Simulation summary

r2SCAN's bands with HSE06's correction to the gap (with spin-orbit coupling) run on Sn3PbSrCs2 in P2_1/m, temperature: 300, doping: 20 finished: calculated band gap (+) or band overlap (−) with spin–orbit coupling = 1.20 eV
DFT-HSE06 run on titanium(IV) oxide in P4_2/nmc finished: calculated direct band gap = 4.10 eV; vs lab value: TiO2 (anatase, I41/amd): smallest direct gap = 3.5 eV
DFT-r2SCAN run on Ga2CuZr2Y in Cmcm finished: incompressibility = 96 GPa
the Bethe-Salpeter equation (on r2SCAN's bands) run on B3O4F in P2_1 finished: BSE-calculated electron–hole binding energy of the lowest-lying spin-singlet exciton = 1.369 eV, energy separation from S_1 to the first bright excitonic state = 264 meV, splitting between the lowest singlet and the first non-dark singlet = 179 meV, total oscillator strength per unit volume of the lowest-energy bright exciton = 4.13 per nm³, first bright exciton's oscillator strength in its most strongly absorbed polarisation = 12.4 per nm³, singlet–triplet exchange splitting of the lowest exciton = 191.0 meV
r2SCAN+U run on FeMnCl2F4 in P-42_1m finished: mean atomic volume = 15.2 Å^3/atom
r2SCAN+U run on Mo3Ni2K8O16 in P1 (remark: the magnetic order is undecided) finished: maximum on-site magnetic moment = 0.84 μ_B
DFT-r2SCAN run on RuReMoB in Amm2 finished: D_calc = 13.30 g/cm^3, E_hull (compound itself excluded from the hull) = 77 meV atom⁻¹, cohesive energy (E_coh) = 6.64 eV per atom, total density of states (TDOS) at E_F = 0.80 per eV per atom
DFT-r2SCAN run on NiZr2Sc2C5 in Cm finished: net spin moment = 0.00 Bohr magnetons per atom
r2SCAN+rVV10 run on KSbO3 in R-3 finished: formation energy from the elements = -1.83 eV per atom
DFT-r2SCAN run on V2RbCsF6 in P-6m2 finished: maximum on-site magnetic moment = 2.15 μ_B, saturation magnetization = 0.00 T, energy change from FM to the most stable non-FM ordering = -171 meV per magnetic atom
the RPA on formation and cohesion (on PBE's orbitals) run on Be2BPN4 in I-4 finished: RPA formation energy = -1.11 eV per atom, E_coh (RPA) = 5.43 eV per atom
r2SCAN+D4 run on Hg3Bi2Te6 in P31m finished: formation energy from the elements = -0.18 eV per atom
mTASK run on chalcopyrite copper thiogallate finished: calculated mTASK band gap = 2.02 eV; vs lab value: band gap = 2.53 eV (with an exciton binding energy of 29 meV added, extrapolated to 0 K, by photoluminescence, on a single crystal)
DFT-PBE run on IrCaSi in P4/nmm finished: D_calc = 7.24 g/cm^3, E_hull (compound itself excluded from the hull) = 8 meV atom⁻¹, cohesive energy (E_coh) = 5.40 eV per atom, total density of states (TDOS) at E_F = 0.53 per eV per atom
DFT-HSE06 run on sodium lithium carbonate in P-6 finished: net spin moment = 0.00 Bohr magnetons per atom
DFT-r2SCAN run on Au3Mn4Li2 in Aem2 finished: mean atomic volume = 15.6 Å^3/atom